Computed values

* intermetallic MgPd4Ag4 in No. 139: GGA-PBEsol average volume per atom 15.6 Å3/atom
* Ga2Al4Sb3As3 in No. 156: LDA average volume per atom 25.1 Å3/atom
* PbLaZnNbO6 in No. 146: r²SCAN average volume per atom 13.1 Å3/atom
* Mn2Co3In in P-3m1: SOGGA average volume per atom 12.1 Å3/atom
* Ge2STe in I-42d: GGA-PBEsol average volume per atom 23.8 Å3/atom
* Ge3Si4C3 in Cm, +1% biaxial strain in the (100) plane: GGA-PBEsol average volume per atom 14.3 Å3/atom
* KGaBr6 (potassium gallium bromide) in No. 1, under uniaxial strain of -1% in the [001] direction: r²SCAN average volume per atom 37.6 Å3/atom
* Y2MnCu4As3 (yttrium manganese copper arsenide) in No. 115: SevenNet-l3i5 (machine-learned potential) average volume per atom 17.1 Å3/atom
* IrGe (iridium germanide) in No. 186: GGA-PBEsol average volume per atom 20.5 Å3/atom; vs experiment: IrGe (Pnma): volume = 15.37 Å³/atom (diffraction)
* In4AlAsSb4 in No. 160, biaxial ε_∥ = -0.5%, (0001) plane: TM average volume per atom 31.8 Å3/atom
* SnTeS4 in No. 2, biaxial ε_∥ = +0.5%, (100) plane: SevenNet-l3i5+D3(BJ) (machine-learned potential) average volume per atom 23.7 Å3/atom
* 2H-BaNiO3 in P63/mmc: MACE-MPA-0 (machine-learned potential) average volume per atom 13.7 Å3/atom; vs experiment: volume = 13.20 Å³/atom (diffraction)
* SrCaSn2O6 (strontium calcium tin oxide) in No. 31: r²SCAN average volume per atom 12.9 Å3/atom
* Zr2O (zirconium oxide) in No. 164: r²SCAN average volume per atom 16.1 Å3/atom
* AgAlGeO4 in No. 82, biaxial ε_∥ = -1.2%, (001) plane: CHGNet 0.3.0 (machine-learned potential) average volume per atom 14.8 Å3/atom
* C28H12F4N4O2S2 in No. 2, external pressure of 4 GPa: rVV10 average volume per atom 9.4 Å3/atom; vs experiment: C28H12F4N4O2S2 (P-1) at ambient pressure: volume = 11.58 Å³/atom (298 K, diffraction)